Calculated properties

half-Heusler AlLiSi by hybrid DFT (HSE06) => formation enthalpy -0.25 eV per atom
tetragonal ordered Mg0.75Cd0.25S (I-42m, tetragonal) by r2SCAN+rVV10 => formation enthalpy -1.43 eV per atom
orthorhombic Cu2Se4SiSr (I222, orthorhombic) by r2SCANh => formation enthalpy -0.90 eV per atom
orthorhombic Cu2Ga3Lu2 (Cmmm, orthorhombic) by DFT (r2SCAN) => formation enthalpy -0.42 eV per atom
hexagonal PSr (P-62m, hexagonal) by DFT (r2SCAN) => formation enthalpy -1.25 eV per atom
monoclinic AsMo2Pt (C2/m, monoclinic) by DFT (r2SCAN) => formation enthalpy -0.08 eV per atom
scheelite-type AgO4Tc (I41/a, tetragonal) by r2SCAN+rVV10 => formation enthalpy -1.25 eV per atom
orthorhombic Nb2Ni4O9 (Pbcn, orthorhombic) by r2SCAN+U+rVV10 => formation enthalpy -2.06 eV per atom
β-B2HfO5 by DFT (r2SCAN) => formation enthalpy -3.04 eV per atom
Ta5N6 (P63/mcm) by DFT-PBEsol => formation enthalpy -1.31 eV per atom
trigonal Hf3N2Sc (P-3m1, trigonal) by DFT (r2SCAN) => formation enthalpy -1.34 eV per atom
orthorhombic DyNiSi (Pnma, orthorhombic) by DFT (r2SCAN) => formation enthalpy -0.85 eV per atom
LaIn7Se20 (Cm) by r2SCAN+rVV10 => formation enthalpy -0.54 eV per atom
orthorhombic GeO8Ti3 (Cmmm, orthorhombic) by r2SCAN+rVV10 => formation enthalpy -2.98 eV per atom
orthorhombic Bi2O6W (Aea2, orthorhombic) by r2SCAN+rVV10 => formation enthalpy -1.90 eV per atom [lab value: Bi2O6W (Pca21): formation enthalpy = -1441 kJ/mol, or -1.659 eV/atom (oxide-melt solution calorimetry)]
tetragonal AsHLaNi (P4/nmm, tetragonal) by DFT (r2SCAN) => formation enthalpy -0.94 eV per atom